DFT results

crystal; space group; system; experiment; theory; remark; result
CsBe2BO3F2; R32; neutral F vacancy, 36-atom cell; -; DFT-PBEsol; -; "average outward displacement of the defect's nearest neighbors 0.061 Å; maximum host-atom displacement Δr_max 0.061 Å"
SnTeSe; -; sheet; -; revPBE; -; theoretical E_gap 0.25 eV
θ-Al2O3; -; (100) surface plane, t_film = 5.7 Å; -; DFT (LDA); -; ionization energy 7.29 eV
ordered Sc0.5Ga0.5N; R-3m; Ti_Sc, 1 out of 7; -; DFT-PBEsol; doubtful; "total magnetization of the cell 0.333 μB; highest spin magnetic moment among all atomic sites 0.129 μB"
WRuO4; Cmmm; N_O (next to 2 Ru and 1 W), doped at 1 in 16, biaxially strained by -2% in the (010) plane (tetragonal {110}); -; DFT-PBE; -; DOS near EF (about ±0.4 eV) 0.444 states/eV per atom
Sr2HfRuO6; I4/m; -; -; MACE-MPA-0 (machine-learned potential); -; lowest optical phonon frequency at Γ (imaginary shown as negative) -36.35 cm-1
RuIr; P-6m2; -; -; MACE-MPA-0 (machine-learned potential); -; enthalpy of formation -0.03 eV atom⁻¹
SnPbSTe; Cm; (010) surface, 4.4 Å film; -; hybrid DFT (HSE06); -; ionization energy 5.10 eV
ferroelectric LiTaO3; R3c; neutral Li-on-Ta antisite, 40-atom cell, from the pure elements; -; DFT-PBE; doubtful; defect formation enthalpy ΔHf 12.72 eV
MnSbS3; R-3; -; -; rVV10; -; "theoretical width of the largest electronic gap close to EF 0.302 eV; theoretical energy of the lowest unoccupied state relative to the highest occupied state 0.302 eV"
PbV2O6; C2/m; sheet, 1 layer; -; DFT (LDA); -; ionization energy 7.80 eV
InGaO3; R-3; (0001) surface plane, t_film = 4.7 Å; -; PBE+D3(BJ); doubtful: it includes the strain energy of another functional's geometry; γ_surf 1.45 J/m2
Bi2S3; R-3m; isolated sheet, 1 layer thick; -; PET-OMAD-S+D3(BJ) (machine-learned potential); -; energy of cleavage 0.56 J/m2
PrNi2B2C; I4/mmm; (100) surface plane, t_film = 3.6 Å; -; DFT-PBEsol; -; WF 4.09 eV
NaO4I; C2/c; N_O, 1 out of 16; -; DFT-PBEsol; doubtful: it relaxed to a cell whose proportions differ from the given one's by over 8%; substitution energy E_sub 4.63 eV
W2MoSi6; Fmmm; -; -; DFT-PBEsol; -; enthalpy of formation -0.50 eV atom⁻¹
Ti2PBr; P-6m2; (11-20) surface plane, t_film = 10.0 Å; -; SevenNet-l3i5 (machine-learned potential); -; γ_surf 0.89 J/m2
PtNi3Al4; C2/m; Zn_Pt, 1 out of 4; -; PET-MAD-S 1.6 (machine-learned potential); -; substitution energy E_sub 1.74 eV
fcc NiH; -; V_H×, 32-site supercell; -; DFT-PBEsol; -; "average outward displacement of the defect's nearest neighbors -0.016 Å; maximum host-atom displacement Δr_max 0.018 Å"
CaF2-type NiSi2; -; (111) surface plane, t_film = 9.3 Å; -; DFT (r2SCAN); doubtful: it includes the strain energy of another functional's geometry; γ_surf 1.10 J/m2
ordered Ge0.2Si0.8; C2/m; -; Ge0.2Si0.8 (alloy, amorphous): optical gap 1.62 eV (film, hydrogenated (a-Si1-xGex:H), glow discharge); GFN1-xTB (tight binding); -; "theoretical width of the largest electronic gap close to EF 0.474 eV; theoretical energy of the lowest unoccupied state relative to the highest occupied state 0.474 eV"
MnP-type NiGe; -; -; volume 13.40 Å³/atom (diffraction); MACE-MPA-0 (machine-learned potential); -; cell volume per atom 13.7 Å^3/atom
Mn3S2Se; Immm; -; -; PET-OMat-S (machine-learned potential); -; "G_VRH 39.73 GPa; isotropic Young's modulus in the Voigt–Reuss–Hill (VRH) scheme 82.09 GPa"
ordered In0.75Al0.25N; Pmmm; -; -; DFT-PBE; -; "mass density 7.404 g/cc; mean distance to the closest neighbouring atom 2.223 Å; a 3.209 Å; lattice parameter b 4.599 Å; c 6.497 Å; mean interatomic distance between indium and its 6 nearest neighbouring atoms 2.321 Å"
GaAlBi2; P3m1; (11-20) surface, 8.9 Å film; -; DFT-PBEsol; -; ionization energy 4.45 eV
HfGeO4; Cmmm; (010) surface plane, t_film = 10.0 Å; -; HSE06@PBE; -; theoretical E_gap 2.54 eV
1T-VTe2; -; isolated sheet, 2 monolayers; -; r2SCAN+rVV10; -; "DOS near EF (about ±0.2 eV) 0.565 states/eV per atom; spin polarisation of the electronic states near the Fermi level 70.28 %; highest spin magnetic moment among all atomic sites 1.531 μB"
BN; P-6m2; -; BN (hexagonal (h-BN), P63/mmc): formation enthalpy -251 kJ/mol (298 K); SevenNet-0 (machine-learned potential); doubtful: it includes the strain energy of another functional's geometry; enthalpy of formation -1.33 eV atom⁻¹
KHS; P2_1/m; (010) surface plane, t_film = 9.7 Å; -; DFT-PBEsol; -; theoretical Eg^dir 3.151 eV
cubic ScN; -; (001) surface plane, t_film = 9.0 Å; -; hybrid DFT (HSE06); -; CBM depth below vacuum 3.00 eV
CsCrS2; R-3m; (11-20) surface plane, t_film = 3.7 Å; -; DFT (r2SCAN); -; WF 3.06 eV
CoFe2O4; Fd-3m; -; -; PBE+U; -; theoretical E_gap 0.60 eV